DFT results

PBE+U gives orthorhombic Mg2CoAlO5 (space group Ima2) a maximum site-projected spin moment of 0.000 Bohr magnetons.

DFT (PBE) gives monoclinic MnMoGe2 (space group P21) (under biaxial strain of +2% in the (001) plane, other dimensions fixed) a net magnetic moment μ of 0.67 Bohr magnetons per atom.

DFT (LDA) gives hexagonal AlBNAs (space group P-6m2) a formation energy from the elements of -0.28 eV atom⁻¹.

DFT (PBE) predicts that CsCl-type ZrRu has a V/N of 17.5 Å^3/atom. In experiments on ZrRu (Pm-3m), the volume is 17.21 Å³/atom (diffraction).

revPBE gives ZrSiS (space group P4/nmm) (+1% biaxial strain in the (001) plane) a V/N of 17.6 Å^3/atom. In experiments on unstrained ZrSiS (P4/nmm), the volume is 16.86 Å³/atom (diffraction).

DFT (r2SCAN) predicts that orthorhombic HfZrN2 (space group Pmmn) (+2% (001) biaxial strain) has a maximum first-shell bond length around hafnium of 2.294 Å and a lattice strain perpendicular to the (001) planes of -1.030 %.

SevenNet-0 (machine-learned potential) gives Sr2ZrPbO6 (space group P4/mmm) a lowest q = 0 optical phonon frequency ν_opt (minus sign if imaginary) of -92.07 cm-1.

GFN1-xTB (tight binding) predicts that rhombohedral Al2PAs (space group R3m) (-2.4% (0001) biaxial strain) has a V/N of 20.7 Å^3/atom.